Calculated properties

| crystal | space group | system | method | remark | result | expt. |
|---|---|---|---|---|---|---|
| altaite (PbTe) | - | - | PW91 | - | volume per atom 35.1 Å3/atom | volume = 33.36 Å³/atom (120 K, diffraction) |
| NiCoSi4(11-20) surface | R-3m | film thickness 3.7 Å | LDA | - | E_surf 1.85 J/m² | - |
| HgCdSTe | R3m | - | Stillinger-Weber (force field) | without LO-TO splitting | highest phonon wavenumber at q = 0 (without LO–TO splitting) 328 cm-1 | - |
| A15 OsMo3 | Pm-3n | gold at the osmium position, substituted fraction x = 1/8 | LDA | - | D(E) averaged from about 0.4 eV below to about 0.4 eV above EF 0.967 states/eV per atom | - |
| W2MoSi6 | - | (001) film, about 10 Å thick ({100} on the underlying tetragonal axes) | PBEsol | - | D(E) averaged from about 0.2 eV below to about 0.2 eV above EF 0.496 states/eV per atom | - |
| AlMn | Pm-3m | - | PBEsol | - | D(E) averaged from about 0.4 eV below to about 0.4 eV above EF 0.927 states/eV per atom; DOS spin polarization near EF -75.27 %; largest on-site spin moment 1.830 Bohr magnetons | AlMn (τ, P4/mmm): ordered moment = 1.94 μB (for Mn) |
| NiCoFe2(100) surface | Imm2 | film thickness 6.2 Å | r2SCAN | - | D(E) averaged from about 0.2 eV below to about 0.2 eV above EF 0.705 states/eV per atom; DOS spin polarization near EF -56.52 %; largest on-site spin moment 3.128 Bohr magnetons | - |
| In | - | (001)-oriented film, thickness ≈ 12 Å, Fe substituted for the outermost In | PBE | - | mean nearest-neighbour (NN) spacing 2.577 Å; thickness t measured between outermost atomic centres 7.080 Å; substituent–host NN distance in the slab 2.573 Å | - |
| body-centered cubic V(110) surface | - | film thickness 16.7 Å | r2SCAN | - | D(E) averaged from about 0.2 eV below to about 0.2 eV above EF 1.553 states/eV per atom | - |
| Ti2SrBaO6 | Amm2 | fluorine at the oxygen position (site 2 of 4), with 8.33% fluorine | r2SCAN | - | cell parameter a 3.951 Å; unit-cell edge length b 8.018 Å; unit-cell parameter c 7.916 Å; average of the 2 shortest interatomic distances from the doping site 2.123 Å; ΔV/V (per-atom volumes) 0.715 % | - |
| Hf2La2O7 pyrochlore | - | - | MACE-MPA-0 (machine-learned potential) | - | formation energy per atom -3.77 eV per atom | - |
| Ir2BaP2 | I4/mmm | calcium at the barium position, substituted fraction x = 1/5 | MACE-MPA-0 (machine-learned potential) | - | ΔE_sub 0.69 eV | - |
| α-Sn | Fd-3m | - | PBE | - | cell parameter a 6.645 Å; ρ_calc 5.375 g/cm^3; mean nearest-neighbour (NN) spacing 2.877 Å; closest contact distance among atoms other than hydrogen 2.877 Å | a = 6.49 Å (293 K, semiconducting tin), density = 5770 kg/m³ (grey, 298 K) |
| Ti2HfN3 | I4/mmm | neutral vacant nitrogen site (next to 1 Hf and 5 Ti), 30-atom simulation cell | r2SCAN | - | D(E) averaged from about 0.4 eV below to about 0.4 eV above EF 0.402 states/eV per atom | - |
| HgGeSe2(100) surface | Pmn21 | film thickness 3.9 Å | PBEsol | - | E_surf 0.22 J/m² | - |
| NbS2 | R-3m | free-standing 2D crystal, 3-layer | LDA | - | D(E) averaged from about 0.2 eV below to about 0.2 eV above EF 0.577 states/eV per atom | - |